DFT results

tetragonal ordered Ge0.5Si2.5N4 in I-4, neutral vacant silicon site (site 2 of 2), 28-atom supercell, referenced to the pure elements by revPBE (remark: doubtful: it includes the strain energy of another functional's geometry) => formation energy 9.33 eV
trigonal Ga3PAsSb in P3m1, (11-20) surface, 4.1 Å thin film by DFT (PBEsol) => mean distance to the nearest neighbour 2.389 Å, distance between the film's outermost nuclei 2.997 Å, shortest distance between two atoms 2.290 Å
trigonal Te, (10-11) surface, 14.8 Å thin film by hybrid DFT (HSE06) => work function 5.31 eV; vs lab value: Te (A8, P3121): work function 4.73 eV (thermionic)
GeSi5 in Imm2, (010) surface, 11.6 Å film, hydrogen-capped by HSEsol => calculated band gap 1.51 eV
orthorhombic Ti2HfCN2 in Imm2 by DFT (PBE) => density of states within about 0.2 eV of the Fermi level 0.358 states/eV per atom
tetragonal NaScO2 in I41/amd, magnesium-for-scandium substitution, substitution level 1/8 by DFT (PBEsol) => substitution energy 4.70 eV
KAuS in Cmcm by r2SCAN+D4 => volume 26.8 Å³ per atom; vs lab value: volume 26.89 Å³/atom (diffraction)
cubic Tl3VS4 in I-43m by DFT (LDA) (remark: doubtful: it includes the strain energy of another functional's geometry) => formation energy -0.62 eV per atom